Simulation summary

RbNa5As2 in Immm by r²SCAN+rVV10 → formation energy -0.5 eV atom⁻¹
TaNaSb2 in No. 166 by r²SCAN+rVV10 → shear elastic modulus 14 GPa, Young's modulus 38 GPa
Mn3NbP6O24 in No. 146 by DFT (r2SCAN) → theoretical band gap 0.0 eV
PbK2Te2 in No. 36 by hybrid DFT (HSE06) → theoretical smallest direct gap 1.70 eV
C14 Ir2Mg (20-21) surface by DFT (r2SCAN) → surface energy σ 2.1 J/m2
ZrP2O7 in No. 58 by DD-r²SCANH with spin-orbit coupling → theoretical band gap 8.5 eV
Al7Ag8BO16 in No. 164 by hybrid DFT (HSE06) → bandgap calculated with spin–orbit coupling (SOC) 2.60 eV, density 6.38 g cm⁻³, decomposition energy (negative if stable) 138 meV per atom
Zr6CoAs2 in P-62m by r²SCAN+rVV10 → theoretical band gap 0.0 eV
FeVO4 in C2/m by r²SCAN+U → shear elastic modulus 53 GPa, Young's modulus 142 GPa
CuLuSrSe3 (001) surface in No. 63 by DFT (r2SCAN) → surface energy σ 0.6 J/m2
Ir3Fe5 (001) surface in No. 65 by RPBE → RPBE adsorption energy of H -0.63 eV, ΔE_ads(CO) at the RPBE level -2.127 eV, RPBE adsorption energy difference ΔE_H − ΔE_CO 1.49 eV
In31MnP32 in No. 215 by DFT (r2SCAN) (remark: the magnetic order is undecided) → magnetic moment per atom 0.1 Bohr magnetons per atom
Al15ScAg16Se8S24 in No. 1 by r²SCANh → formation energy -0.9 eV atom⁻¹
Ge, Zn_Ge by the study of a defect (r²SCAN, against HSE06's band edges) → mid-gap defect formation energy in the most favourable chemical-potential limit 0.67 eV
Sc2GeSe in I41/amd by DFT (r2SCAN) → formation energy -1.4 eV atom⁻¹
Ba5B3O9F in No. 62 by hybrid DFT (HSE06) → theoretical band gap 5.7 eV [measured: optical gap 5.3 eV (orthorhombic, Sr5(BO3)3F type, single crystal, 300 K, optical absorption)]